| Formula | Symmetry | Case | Method | Remark | Result | measured |
|---|---|---|---|---|---|---|
| LaCoPdSb2 | P4/nmm, tetragonal | - | DFT-LDA | - | density of states within about 0.2 eV of the Fermi level 0.493 states/eV per atom | - |
| FeAu2Ag6 | C2/m, monoclinic | - | r2SCAN meta-GGA | - | density of states within about 0.2 eV of the Fermi level 0.372 states/eV per atom; spin polarisation near the Fermi level -28.80 %; largest spin moment on one atom 3.236 μB | - |
| Cu2MnGeSe4 | I-42m | - | DFT (PBEsol) | - | density of states within about 0.2 eV of the Fermi level 0.194 states/eV per atom; spin polarisation near the Fermi level 8.46 %; shear modulus (Hill average) 22.11 GPa; Young's modulus (Hill average) 59.74 GPa; elastic constant C11 85.01 GPa; elastic constant C12 61.81 GPa | - |
| RuPtCuAl | F-43m, cubic | - | DFT (PBEsol) | doubtful: the average over energy may be far from the value at the Fermi level itself, and can even change the other way | density of states within about 0.2 eV of the Fermi level 1.298 states/eV per atom | - |
| Mn2Ir4InAl | P4/mmm, tetragonal | - | r2SCAN meta-GGA | - | density of states within about 0.2 eV of the Fermi level 0.521 states/eV per atom; spin polarisation near the Fermi level 80.98 %; shear modulus (Hill average) 97.89 GPa; Young's modulus (Hill average) 255.7 GPa; elastic constant C11 370.7 GPa; elastic constant C12 100.5 GPa | - |
| In2Sn7 | P-31m, trigonal | - | vdW-DF-cx | - | density of states within about 0.2 eV of the Fermi level 0.426 states/eV per atom | - |
| V2ReS6 | Cm, monoclinic | - | r²SCAN+D3(BJ) | - | density of states within about 0.2 eV of the Fermi level 0.406 states/eV per atom | - |
| FePt2Ga | I4/mmm, tetragonal | - | optB88-vdW | - | density of states within about 0.2 eV of the Fermi level 0.728 states/eV per atom; mean Fermi velocity 3.240 10⁵ m/s; spin polarisation near the Fermi level -67.07 %; largest spin moment on one atom 2.944 μB | - |
| Ni2Ge | P-62m, hexagonal | (0001) in-plane biaxial strain of -1% | SG4 | - | density of states within about 0.2 eV of the Fermi level 0.365 states/eV per atom | - |
| Nb2VNi | Ama2 | -0.8% uniaxial strain along [010] | r2SCAN meta-GGA | - | density of states within about 0.2 eV of the Fermi level 1.279 states/eV per atom; energy relative to the unstrained cell 0.583 meV/atom; uniaxial stress, positive in tension -1.631 GPa | - |
| TiRh | P4/mmm | +4.5% shear strain between [100] and [001] | HSE06 hybrid DFT | - | density of states within about 0.2 eV of the Fermi level 0.737 states/eV per atom | - |
| PtNiSi | P4/nmm, tetragonal | - | DFT (PBEsol) | - | density of states within about 0.2 eV of the Fermi level 0.112 states/eV per atom; shear modulus (Hill average) 74.63 GPa; Young's modulus (Hill average) 202.5 GPa; elastic constant C11 299.9 GPa; elastic constant C12 203.2 GPa; elastic constant C13 180.6 GPa | - |
| Rh2Pd2SbAs | P4mm, tetragonal | - | HSE06 hybrid DFT | - | density of states within about 0.2 eV of the Fermi level 0.121 states/eV per atom | - |
| Hf2Sn | I4/mmm, tetragonal | (001) in-plane biaxial strain of -1.5% | HSE06 hybrid DFT | doubtful: the average over energy may be far from the value at the Fermi level itself, and can even change the other way | density of states within about 0.2 eV of the Fermi level 0.280 states/eV per atom | - |
| Ta5CN4 | R-3m, rhombohedral | - | SOGGA11 | - | density of states within about 0.2 eV of the Fermi level 0.352 states/eV per atom | - |
| TaSeS | R-3m, rhombohedral | - | r²SCAN+D3(BJ) | - | density of states within about 0.2 eV of the Fermi level 0.542 states/eV per atom | - |
| Ge3SnC6 | R3m, rhombohedral | - | GFN1-xTB (tight binding) | - | density of states within about 0.2 eV of the Fermi level 0.130 states/eV per atom | - |
| TiRhCoCd | F-43m, cubic | - | r²SCAN+SOC | - | density of states within about 0.2 eV of the Fermi level 0.258 states/eV per atom | - |
| Hf2NbSi2Ge | Cmmm, orthorhombic | - | optB88-vdW | doubtful | density of states within about 0.2 eV of the Fermi level 0.490 states/eV per atom | - |
| Mo4W5 | C2/m, monoclinic | (001) in-plane biaxial strain of -2% | TM | - | density of states within about 0.2 eV of the Fermi level 0.501 states/eV per atom | - |
| ZrWCoSi2 | I-4m2, tetragonal | (001) in-plane biaxial strain of +3% | DFT-LDA | - | density of states within about 0.2 eV of the Fermi level 1.051 states/eV per atom; spin polarisation near the Fermi level -26.13 %; largest spin moment on one atom 0.478 μB | - |
| Nb2Ru | P-3m1, trigonal | - | PBEsol+SOC | - | density of states within about 0.2 eV of the Fermi level 0.488 states/eV per atom | - |
| MnP-type ZrTe | Pnma | at 1 GPa | DFT (PBEsol) | - | density of states within about 0.2 eV of the Fermi level 0.405 states/eV per atom | - |
| full-Heusler MnCo2Al | - | (110) in-plane biaxial strain of +0.8% | DFT (PBEsol) | - | density of states within about 0.2 eV of the Fermi level 0.534 states/eV per atom; mean Fermi velocity 1.520 10⁵ m/s; largest spin moment on one atom 2.622 μB; energy relative to the unstrained cell 1.922 meV/atom; mean in-plane stress, positive in tension 3.426 GPa | - |
| HfTaSeTe3 | Pm, monoclinic | (001) in-plane biaxial strain of +1% | HSE06 hybrid DFT | - | density of states within about 0.2 eV of the Fermi level 0.365 states/eV per atom | - |
| Fr2AgF6 | Fm-3m, cubic | - | mBEEF | doubtful: the average over energy may be far from the value at the Fermi level itself, and can even change the other way | density of states within about 0.2 eV of the Fermi level 1.135 states/eV per atom | - |
| Fe4MnGa5 | P4/mmm, tetragonal | - | rev-vdW-DF2 | - | density of states within about 0.2 eV of the Fermi level 1.027 states/eV per atom; spin polarisation near the Fermi level -66.75 %; largest spin moment on one atom 2.210 μB | - |
| TaV7 | I4/mmm, tetragonal | at 8 GPa | HISS | - | density of states within about 0.2 eV of the Fermi level 1.091 states/eV per atom | - |
| Cu2GeS3 | Imm2, orthorhombic | at 5 GPa | PBEsol+D3(BJ) | - | density of states within about 0.2 eV of the Fermi level 0.066 states/eV per atom | - |
| Ir5GaAl4 | P4/mmm, tetragonal | under +1.5% shear between [110] and [001] | vdW-DF3-opt2 | - | density of states within about 0.2 eV of the Fermi level 0.306 states/eV per atom | - |
| MgLa3N | Pmmm, orthorhombic | (010) in-plane biaxial strain of -1% | r2SCAN meta-GGA | - | density of states within about 0.2 eV of the Fermi level 0.970 states/eV per atom; energy relative to the unstrained cell 1.352 meV/atom; mean in-plane stress, positive in tension -0.749 GPa | - |
| CsCl-type FeAl | - | under +1.5% shear between [001] and [110] | DFT-LDA | - | density of states within about 0.2 eV of the Fermi level 1.140 states/eV per atom; mean Fermi velocity 3.204 10⁵ m/s; spin polarisation near the Fermi level -54.42 %; largest spin moment on one atom 0.606 μB; energy relative to the unstrained cell 1.248 meV/atom; shear stress 2.394 GPa | unstrained FeAl (Pm-3m): ordered moment 0 μB (for Fe) |